Computed values

CuMnS2 [R-3m, No. 166] by PBEsol → volumetric mass density 4.834 g cm⁻³, average nearest-neighbor distance 2.173 angstrom, cell parameter a 3.248 angstrom, lattice parameter c 20.59 angstrom, mean Mn-site bond distance (CN = 6) 2.279 angstrom
CaCu2Si2 [I4/mmm, No. 139] by PBEsol → volumetric mass density 4.697 g cm⁻³, average nearest-neighbor distance 2.510 angstrom, cell parameter a 4.014 angstrom, lattice parameter c 9.799 angstrom, mean Cu-site bond distance (CN = 4) 2.375 angstrom [experiment: a = 4.04, c = 10 Å]
SnP (tin monophosphide) [P63/mmc, No. 194], started as NiAs type by PBE → volumetric mass density 5.590 g cm⁻³, average nearest-neighbor distance 2.816 angstrom, cell parameter a 3.869 angstrom, lattice parameter c 6.860 angstrom, shortest Sn–X distance (X any atom) 2.816 angstrom [experiment: SnP (hexagonal): density = 4.98 g/cm³ (298 K)]
CsCl-type NiGa by PBE → volumetric mass density 8.571 g cm⁻³, average nearest-neighbor distance 2.528 angstrom, cell parameter a 2.919 angstrom, mean Ni-site bond distance (CN = 8) 2.528 angstrom [experiment: a = 2.89 Å (CsCl type)]
PbHg5SeTe5 [P3m1, No. 156] by PBE → volumetric mass density 7.096 g cm⁻³, average nearest-neighbor distance 2.868 angstrom, cell parameter a 4.661 angstrom, lattice parameter c 23.97 angstrom, mean Hg-site bond distance (CN = 4) 2.857 angstrom
Ba3HfTi2O9 [P4/mmm, No. 123], at 15 GPa by r2SCAN → volumetric mass density 7.392 g cm⁻³, average nearest-neighbor distance 2.119 angstrom, mean Hf-site bond distance (CN = 6) 2.012 angstrom
ScGaO3 [R3c, No. 161] by PBE → volumetric mass density 4.902 g cm⁻³, average nearest-neighbor distance 1.980 angstrom, cell parameter a 5.229 angstrom, lattice parameter c 13.96 angstrom, mean Ga-site bond distance (CN = 6) 2.053 angstrom
Pb2ZrRuO6 [Pmm2] by PBE → volumetric mass density 8.396 g cm⁻³, average nearest-neighbor distance 2.113 angstrom, cell parameter a 4.089 angstrom, unit cell dimension b 8.220 angstrom, lattice parameter c 4.135 angstrom, mean Ru-site bond distance (CN = 6) 2.040 angstrom
NaBiOTe [P4/nmm, No. 129] by PBEsol → volumetric mass density 7.074 g cm⁻³, average nearest-neighbor distance 2.682 angstrom, cell parameter a 4.168 angstrom, lattice parameter c 10.15 angstrom, mean Na-site bond distance (CN = 8) 2.984 angstrom
TiTaWCo9 [P4mm] by PBEsol → volumetric mass density 11.64 g cm⁻³, average nearest-neighbor distance 2.488 angstrom, cell parameter a 3.556 angstrom, lattice parameter c 10.64 angstrom, mean W-site bond distance (CN = 12) 2.498 angstrom
vacancy-ordered double perovskite rubidium hexachlorostannate, +3% uniaxial strain along [110] by PBEsol → volumetric mass density 3.191 g cm⁻³, average nearest-neighbor distance 2.694 angstrom, shortest Cl–neighbor distance in the first coordination shell 2.440 angstrom, maximum first-shell bond length around chlorine 2.450 angstrom, average Poisson strain -0.783 %
ordered NbAs0.5P0.5 [Cm, No. 8] by r2SCAN → volumetric mass density 7.236 g cm⁻³, average nearest-neighbor distance 2.565 angstrom
PbLaAl2O6 [R32, No. 155] by PBEsol → volumetric mass density 7.645 g cm⁻³, average nearest-neighbor distance 2.003 angstrom, cell parameter a 5.353 angstrom, lattice parameter c 13.02 angstrom, mean Al-site bond distance (CN = 6) 1.911 angstrom
Cd3Te3O10 [P21, No. 4] by PBEsol → volumetric mass density 6.252 g cm⁻³, average nearest-neighbor distance 1.953 angstrom, cell parameter a 8.438 angstrom, unit cell dimension b 5.443 angstrom, lattice parameter c 10.84 angstrom, conventional unit-cell parameter β 110.2 °
ordered CaBr1.5I0.5 [P-6m2, No. 187] by LDA → volumetric mass density 3.204 g cm⁻³, average nearest-neighbor distance 2.779 angstrom, cell parameter a 4.869 angstrom, lattice parameter c 11.28 angstrom, mean Ca-site bond distance (CN = 5) 2.814 angstrom
Sr2SnFeO6 [Fm-3m] by r2SCAN (remark: doubtful) → volumetric mass density 5.967 g cm⁻³, average nearest-neighbor distance 2.109 angstrom, cell parameter a 7.917 angstrom, mean Sn-site bond distance (CN = 6) 2.037 angstrom
ReC2 [P63/mmc] by PBEsol → volumetric mass density 12.23 g cm⁻³, average nearest-neighbor distance 2.116 angstrom, cell parameter a 3.138 angstrom, lattice parameter c 6.698 angstrom, mean C-site bond distance (CN = 3) 2.116 angstrom
HgF2 [Fm-3m] by PBEsol → volumetric mass density 9.289 g cm⁻³, average nearest-neighbor distance 2.402 angstrom, cell parameter a 5.546 angstrom, mean Hg-site bond distance (CN = 8) 2.402 angstrom [experiment: a = 5.55 Å (fluorite type (C1))]
MoSnHfSe6 [P3m1, No. 156] by rev-vdW-DF2 → volumetric mass density 6.753 g cm⁻³, average nearest-neighbor distance 2.653 angstrom, cell parameter a 3.666 angstrom, lattice parameter c 18.32 angstrom, mean Mo-site bond distance (CN = 6) 2.607 angstrom
PrLiOS [P4/nmm] by PBEsol → volumetric mass density 5.072 g cm⁻³, average nearest-neighbor distance 2.352 angstrom, cell parameter a 3.869 angstrom, lattice parameter c 8.569 angstrom, mean Pr-site bond distance (CN = 4) 2.287 angstrom
InB2AlN4 [P-4m2, No. 115] by PBE → volumetric mass density 4.971 g cm⁻³, average nearest-neighbor distance 1.745 angstrom, cell parameter a 2.880 angstrom, lattice parameter c 8.840 angstrom, mean B-site bond distance (CN = 4) 1.666 angstrom
Ca2AuAs [Fm-3m, No. 225], -3% biaxial strain in the (110) plane by PBEsol → volumetric mass density 6.659 g cm⁻³, average nearest-neighbor distance 3.002 angstrom, shortest Au–neighbor distance in the first coordination shell 3.007 angstrom, maximum first-shell bond length around gold 3.106 angstrom, out-of-plane strain ε_⊥ for the (110) orientation 2.095 %
ordered CdS0.5Se0.5 [P4/nmm, No. 129] by r²SCAN+rVV10 → volumetric mass density 6.535 g cm⁻³, average nearest-neighbor distance 2.704 angstrom, cell parameter a 3.927 angstrom, lattice parameter c 11.07 angstrom, mean Cd-site bond distance (CN = 3) 2.748 angstrom
Pb4Hg4S7Se [Cm, No. 8] by PBEsol → volumetric mass density 6.959 g cm⁻³, average nearest-neighbor distance 2.622 angstrom, cell parameter a 16.74 angstrom, unit cell dimension b 8.787 angstrom, lattice parameter c 6.276 angstrom, conventional unit-cell parameter β 90.19 °